First-principles data

With MACE-MPA-0 (machine-learned potential), we obtain for Ru2TaSn (space group No. 225) (on the lattice of Ru2FeSn) a bulk modulus B0 of 272 GPa. In experiments on Ag (Fm-3m), the bulk modulus is 100 GPa (fcc, commercial purity). With DFT-PBE, we obtain for Ag (space group Fm-3m) a bulk modulus B0 of 91 GPa. With PET-OMAD-S (machine-learned potential), we obtain for In2CTe (space group No. 166) a bulk modulus B0 of 80 GPa. With DFT-r2SCAN, we obtain for CaPbHf2O6 (space group P4/mmm) a bulk modulus B0 of 177 GPa. Calculations on ZrW (space group No. 65) with RPBE yield a bulk modulus B0 of 169 GPa. With MACE-MPA-0 (machine-learned potential), we obtain for RuPtNiSi6 (space group No. 44) a bulk modulus B0 of 154 GPa. Calculations on Li3PTe4 (space group I-42m) with PET-OMAD-S (machine-learned potential) (remark: doubtful: it relaxed to a cell whose proportions differ from the given one's by over 8%) yield a bulk modulus B0 of 22 GPa. In experiments on GaAs (cubic, F-43m), the bulk modulus is 75 GPa. Calculations on rock salt gallium(III) arsenide with DFT (LDA) yield a bulk modulus B0 of 87 GPa. As measured, Co (Fm-3m) has a bulk modulus of 182 GPa (300 K). Calculations on fcc cobalt metal with DFT-PBEsol yield a bulk modulus B0 of 248 GPa. Calculations on SbNbTe4 (space group Imma) with PET-OMAD-S (machine-learned potential) yield a bulk modulus B0 of 24 GPa. Calculations on LiAg3I4 (space group No. 12) with GFN1-xTB (tight binding) yield a bulk modulus B0 of 51 GPa. Calculations on NbW2Al (space group Fm-3m) with SevenNet-l3i5 (machine-learned potential) yield a bulk modulus B0 of 280 GPa. With DFT-PBE, we obtain for ZrCd3 (space group Pm-3m) a bulk modulus B0 of 77 GPa. With PET-OMat-S (machine-learned potential), we obtain for In3GaAlN5 (space group No. 160) a bulk modulus B0 of 136 GPa. As measured, Ta (Im-3m) has a bulk modulus of 196.1 GPa (300 K, from single-crystal elastic constants). Calculations on Ta (space group Im-3m) with EAM (force field) yield a bulk modulus B0 of 192 GPa. With PET-OMat-S (machine-learned potential), we obtain for CoZnO2 (space group No. 156) (remark: not the ground state) a bulk modulus B0 of 132 GPa.